DFT results

Calculations on Bi23MoAs8Te24 (Cm) with r2SCAN+rVV10 yield a largest atomic magnetic moment of 2.06 μB, a magnetization of 0.00 T and an energy gain of the FM state over the most stable alternative spin configuration of -1 meV per magnetic atom.
With DFT-r2SCAN, we obtain for orthorhombic AgF2 (silver fluoride) (Cmc21) (remark: the magnetic order is undecided) a largest atomic magnetic moment of 0.56 μB, a magnetization of 0.26 T and an energy gain of the FM state over the most stable alternative spin configuration of 0.0 meV per magnetic atom. In the lab, AgF2 (Pbca) shows an ordered moment of 0.7 μB (powder, for Ag, neutron diffraction).